compound  space group  system  method  remark  result  experiment
MgZn5CdSe7  Cm  -  r²SCAN+rVV10  -  harmonic mean of the directional hole effective masses 0.367 m_0  -
LuRhH6  R-3m  -  LDA  -  harmonic mean of the directional hole effective masses 0.179 m_0  -
SnGeSi2O8  C2/m  -  v2-sregTM  -  harmonic mean of the directional hole effective masses 1.331 m_0  -
ordered Mg0.25Cd0.25Hg0.25Zn0.25Se  Pm  -  PBEsol  -  harmonic mean of the directional hole effective masses 0.177 m_0; Voigt–Reuss–Hill shear modulus 17.19 GPa; E_Hill 46.56 GPa; Poisson's ratio from the Hill-averaged bulk and shear moduli 0.354; speed of sound (longitudinal, polycrystalline) 3.659 km/s  -
BaPH  R3m  -  LDA  -  harmonic mean of the directional hole effective masses 0.293 m_0  -
Ga2SiTe  I-42d  -  PBEsol  -  harmonic mean of the directional hole effective masses 0.130 m_0; Voigt–Reuss–Hill shear modulus 31.46 GPa; E_Hill 79.68 GPa; elastic constant C11 85.38 GPa; elastic constant C12 42.73 GPa  -
TiSi4C5  P3m1  -  PBEsol+SOC  -  harmonic mean of the directional hole effective masses 0.743 m_0  -
Y2SeH4  R-3m  -  PBEsol  -  harmonic mean of the directional hole effective masses 0.097 m_0; Voigt–Reuss–Hill shear modulus 62.86 GPa; E_Hill 152.5 GPa; elastic constant C11 194.0 GPa; elastic constant C12 48.85 GPa  -
ordered Mg0.5Cd0.5I  P63/mmc  -  WC  -  harmonic mean of the directional hole effective masses 0.711 m_0  -
CsK2TlF4  Cm  -  r²SCAN-L  -  harmonic mean of the directional hole effective masses 0.837 m_0; ΔH_mix relative to Cs3TlF4 (R3m) and K3TlF4 (R3m) 38.54 meV/atom  -
In3YSb2S6  Cm  -  r²SCAN  -  harmonic mean of the directional hole effective masses 0.750 m_0  -
In4LiI5  R-3m  -  PBEsol  -  harmonic mean of the directional hole effective masses 0.258 m_0  -
Ca3MgC8  Immm  -  PBEsol  doubtful  harmonic mean of the directional hole effective masses 1.335 m_0  -
ordered Cs0.5Na0.5MgAs  P4mm  -  LDA  -  harmonic mean of the directional hole effective masses 0.546 m_0  -
BiTeF  P63mc  -  r²SCAN+D3(BJ)-ATM  -  harmonic mean of the directional hole effective masses 0.455 m_0  -
ScAgO2  P63/mmc  -1% (0001) biaxial strain  r²SCAN  -  harmonic mean of the directional hole effective masses 1.413 m_0; E_strained − E_unstrained 2.603 meV/atom; mean in-plane stress σ_∥ (positive = tensile) -2.588 GPa  -
MgTlInCl4  Cm  -  r²SCAN+SOC  doubtful  harmonic mean of the directional hole effective masses 2.413 m_0  -
ordered CdBr1.25Cl0.75  Pm  -  HSE06+D3(BJ)  doubtful  harmonic mean of the directional hole effective masses 1.546 m_0  -
IrTeI  P3m1  -  r²SCAN+D3(BJ)  doubtful: two programs disagree under rev-vdW-DF2  harmonic mean of the directional hole effective masses 0.611 m_0  -
Li5NI2  Immm  -  HSE06  doubtful  harmonic mean of the directional hole effective masses 2.985 m_0  -
half-Heusler YNiBi  -  at 2 GPa  PBEsol  doubtful: the gap is so narrow that the bands may be inverted  harmonic mean of the directional hole effective masses 0.194 m_0  YNiBi (F-43m) at ambient pressure: hole mass = 0.4 m_e (powder, 300 K, density-of-states mass from Seebeck and Hall data)
MoSnS4  I-4  -  r²SCAN+rVV10  doubtful: the gap is so narrow that the bands may be inverted  harmonic mean of the directional hole effective masses 0.293 m_0  -
CaPb3F8  Pm-3m  -  optPBE-vdW  -  harmonic mean of the directional hole effective masses 2.549 m_0; Voigt–Reuss–Hill shear modulus 25.26 GPa; E_Hill 67.73 GPa; maximum zone-centre vibrational frequency of the computational cell 338.8 cm⁻¹; ΔH_mix relative to CaF2 (Fm-3m) and PbF2 (Fm-3m) 13.34 meV/atom; Poisson's ratio from the Hill-averaged bulk and shear moduli 0.341  -
BaMgO2  P4/nmm  -  r²SCAN  doubtful  harmonic mean of the directional hole effective masses 1.456 m_0  -